Calculated properties

* yttrium sulfide (Y2S3) (R-3c), without spin polarization: r2SCAN+rVV10 volume 25.1 Å³ per atom [experiment: Y2S3 (P21/m): volume 23.57 Å³/atom (293 K, diffraction)]